Simulation summary

Formula & Symmetry & System & Functional & Remark & Result & expt. \\
\hline
Cr$_{4}$CN$_{3}$ & No. 221 & - & MACE-MPA-0 (machine-learned potential) & not the ground state & lowest ω$_{opt}$(Γ) (< 0 if imaginary) -134.9 cm-1 & - \\
WMoS3Te & P3m1 & -3% biaxial strain in the (0001) plane & DFT-LDA & - & computed min. direct gap 0.966 eV & - \\
Zn$_{2}$SnGeO$_{6}$ & No. 146 & - & rigid-ion Morse (force field) & - & volume per atom 10.4 Å3/atom & - \\
GeHfO$_{3}$ & No. 38 & under an applied pressure of 3 GPa & PET-OMAD-S (machine-learned potential) & - & volume per atom 13.3 Å3/atom & - \\
PbSiS4 & I-4, #82 & under an applied pressure of 1.5 GPa & DFT (PBEsol) & - & CBM effective mass 0.42 m_e & - \\
LuFe$_{2}$O$_{4}$ & No. 12 & ε$_{biax}$ = +2% in the (001) plane & hybrid DFT (HSE06) & - & net magnetization 0.00 μB per atom & unstrained LuFe2O4 (charge-ordered layered rhombohedral-derived, R-3m): saturation moment per atom 0.4143 μB (magnetisation) \\
GePb$_{3}$ & No. 10 & - & DFT (r2SCAN) & - & volume per atom 29.3 Å3/atom & - \\
BaRuBi$_{2}$ & No. 139 & - & DFT-LDA & doubtful: it includes the strain energy of another functional's geometry & formation enthalpy -0.28 eV atom⁻¹ & - \\
orthorhombic platinum monogermanide & - & +1% equibiaxial strain in (001), other strain components zero & DFT (PBE) & - & density of electronic states g(E) within roughly 0.2 eV on either side of the Fermi level 0.280 states/eV per atom; E$_{strain}$ 3.422 meV atom⁻¹; half-trace of the in-plane stress tensor (compression negative) 3.058 GPa & - \\
Ag2PbTiO4 & P-3m1 & at 4 GPa & HSE03 & - & highest spin moment of any atom 0.598 Bohr magnetons & - \\
Sn3S2Se4 & P-3m1 & - & r²SCAN+D3(BJ)+SOC & - & computed electronic band gap 0.84 eV & - \\
Nb2SnMoS8 & - & sheet, +1.6% uniaxial strain along a shortest lattice vector & DFT (PBE) & - & computed electronic band gap 0.00 eV & - \\
WMoO$_{6}$ & No. 31 & ε$_{biax}$ = +2% in the (010) plane & HSE06@PBE & - & computed min. direct gap 4.191 eV & - \\
CuScCr$_{2}$Se$_{6}$ & No. 146 & at the lattice parameters of CuAlCr$_{2}$Se$_{6}$ & DFT (PBE) & - & net magnetization 0.46 μB per atom & - \\
Cu$_{7}$Zn & No. 10 & - & GFN1-xTB (tight binding) & - & G$_{H}$ 9.96 GPa; E$_{VRH}$ 28.12 GPa & - \\
sodium fluoride & No. 194 & - & PET-MAD-S 1.6 (machine-learned potential) & - & volume per atom 14.8 Å3/atom & NaF (Fm-3m): volume 12.49 Å³/atom (341 K, diffraction) \\